Computed values

compound	space group	system	theory	calculated energy gap [eV]	observed
Ba5Ta4O15	P-3m1	+1.6% uniaxial strain along [1-100], other dimensions held	HSE06	4.6	unstrained Ba5Ta4O15 (P-3m1): band gap 4.5 eV (powder, diffuse reflectance)